Compound  Space group  Case  Theory  Volume [Å³ per atom]  observed
1T-HfS2  -  +1% strain applied along the [1-100] axis  PBE+D3(BJ)  21.8  -
ordered WS1.5Te0.5  #44  (010) in-plane biaxial strain of -1.2%  MACE-MPA-0+D3(BJ) (machine-learned potential)  19.3  -
Sr2HfSnO6  I4/m  -2% biaxial strain in the (001) plane  MACE-MPA-0 (machine-learned potential)  13.4  -
α-SnO  P4/nmm  -0.75% biaxial strain in the (001) plane  DFT (LDA)  16.8  unstrained SnO (P4/nmm): volume = 17.48 Å³/atom (diffraction)
BaSrTi2O6 (barium strontium titanium oxide)  #8  (001) in-plane biaxial strain of +1%  DFT-PBEsol  12.4  -
ordered Ga0.5Al0.5N  #156  (0001) in-plane biaxial strain of +3%  DFT-PBEsol  11.4  -
CaPt3O6  Cmmm  -  vdW-DF  12.7  -
Pb2CGe  #31  -  MACE-MPA-0 (machine-learned potential)  24.4  -
W-Co-Pt compound W2CoPt  #25  pressurized to 8 GPa  PET-MAD-S 1.6 (machine-learned potential)  13.8  -
Li4PH  #88  -  DFT-PBE  14.2  -
BiTe (bismuth telluride)  #225  -  LAK  36.4  volume = 33.85 Å³/atom (diffraction)
PbSrTiZrO6  F-43m  -  SevenNet-l3i5 (machine-learned potential)  13.5  -